How well do first-principles methods describe HoNi2P2 (I4/mmm)?

### Volume
| source | value | notes |
|---|---|---|
| DFT-r2SCAN | 13.74 Å³/atom | calculated |
| experiment | 13.83 Å³/atom | diffraction |